Simulation summary

With AM05, we obtain for CsCl-type AlRu (-1.5% (111) biaxial strain) a theoretical band gap of 0.00 eV. In experiments on unstrained AlRu (Pm-3m), the band gap is 0 eV (metallic, no gap).
Calculations on C3Ge2Si5 (space group #160) with DFT (LDA) yield a theoretical band gap of 0.00 eV.